Computed values

lithium barium nitride (LiBaN) [Pnma]
functional: DFT (r2SCAN)
ε_elec from r2SCAN: 7.09

Mg3TeSe2 [Cc]
functional: DFT (r2SCAN)
ε_elec from r2SCAN: 4.55

cubic spinel CuIn5S8
functional: DFT (r2SCAN)
ε_elec from r2SCAN: 7.50

Sc2GeTe4 [C2/m]
functional: DFT (r2SCAN)
ε_elec from r2SCAN: 13.59

copper zinc indium sulfide (CuZn3InS5) [P1]
functional: DFT (r2SCAN)
ε_elec from r2SCAN: 6.15

ilmenite-type TlSbO3 [R-3]
functional: DFT (r2SCAN)
ε_elec from r2SCAN: 4.24

N-melilite (Y2Si3O3N4)
functional: DFT (r2SCAN)
ε_elec from r2SCAN: 4.18

InSbS3 [Cmc21]
functional: DFT (r2SCAN)
ε_elec from r2SCAN: 9.10

GeI4 [P21/c]
functional: DFT (r2SCAN)
ε_elec from r2SCAN: 4.31

barium lanthanum magnesium oxide (BaLa2MgO5) [Immm]
functional: DFT (r2SCAN)
ε_elec from r2SCAN: 4.21

stannite-type Cu2ZnSiSe4
functional: DFT (r2SCAN)
ε_elec from r2SCAN: 8.41

Al4GeO8 [C2/m]
functional: DFT (r2SCAN)
ε_elec from r2SCAN: 3.03

NaAlTe2 [I4/mcm]
functional: DFT (r2SCAN)
ε_elec from r2SCAN: 6.62

barium zinc nitride (Ba2ZnN2) [I4/mmm]
functional: DFT (r2SCAN)
ε_elec from r2SCAN: 6.36

Cd2SnGeP4 [I-4]
functional: DFT (r2SCAN)
ε_elec from r2SCAN: 10.65

thallium strontium vanadium oxide (TlSrVO4) [P212121]
functional: DFT (r2SCAN)
ε_elec from r2SCAN: 4.18

LuTiO3Br [C2/m]
functional: DFT (r2SCAN)
ε_elec from r2SCAN: 4.63

lead zirconium titanium oxide (Pb2ZrTiO6) [P4mm]
functional: DFT (r2SCAN)
ε_elec from r2SCAN: 5.78
experimental value: PbZr0.5Ti0.5O3 (perovskite, P4mm): electronic permittivity = 5.64 (film, spectroscopic ellipsometry)

PbZn2GeN4 [Pmn21]
functional: DFT (r2SCAN)
ε_elec from r2SCAN: 9.65

LaSbS3 [P21/c]
functional: DFT (r2SCAN)
ε_elec from r2SCAN: 6.30

stephanite (Ag5SbS4)
functional: DFT (r2SCAN)
ε_elec from r2SCAN: 8.71

cesium yttrium copper sulfide (CsY2CuS4) [Cmcm]
functional: DFT (r2SCAN)
ε_elec from r2SCAN: 5.87

Cu2O [Pn-3m]
functional: DFT (r2SCAN)
ε_elec from r2SCAN: 8.11
experimental value: electronic permittivity = 6.46

MgBeSn2P4 [I-4]
functional: DFT (r2SCAN)
ε_elec from r2SCAN: 9.15

zinc-blende ZnSe
functional: DFT (r2SCAN)
ε_elec from r2SCAN: 6.42
experimental value: electronic permittivity = 5.9 (cubic)

Sc2H3As3O9 [Pnma]
functional: DFT (r2SCAN)
ε_elec from r2SCAN: 3.31

coesite (SiO2)
functional: DFT (r2SCAN)
ε_elec from r2SCAN: 2.54
experimental value: SiO2 (phase not stated): electronic permittivity = 2.3 (square of refractive index)

YSb3Se6 [P21/m]
functional: DFT (r2SCAN)
ε_elec from r2SCAN: 11.48

DyOBr [R-3m]
functional: DFT (r2SCAN)
ε_elec from r2SCAN: 3.78

Ca2GeO4 [I41/acd]
functional: DFT (r2SCAN)
ε_elec from r2SCAN: 3.69

cesium cadmium selenide (Cs6CdSe4) [P63mc]
functional: DFT (r2SCAN)
ε_elec from r2SCAN: 3.83

Cu2BeSnSe4 [I-4]
functional: DFT (r2SCAN)
ε_elec from r2SCAN: 10.91